First-principles data

CsRbSnI6 (F-43m) / PET-OMat-S (machine-learned potential) / average volume per atom 47.7 Å³ per atom
tetragonal perovskite KNbO3, uniaxially strained by -2.25% along [110] / r²SCAN+D3(BJ)-ATM / average volume per atom 12.8 Å³ per atom [observed: unstrained KNbO3 (P4mm): volume = 12.98 Å³/atom (diffraction)]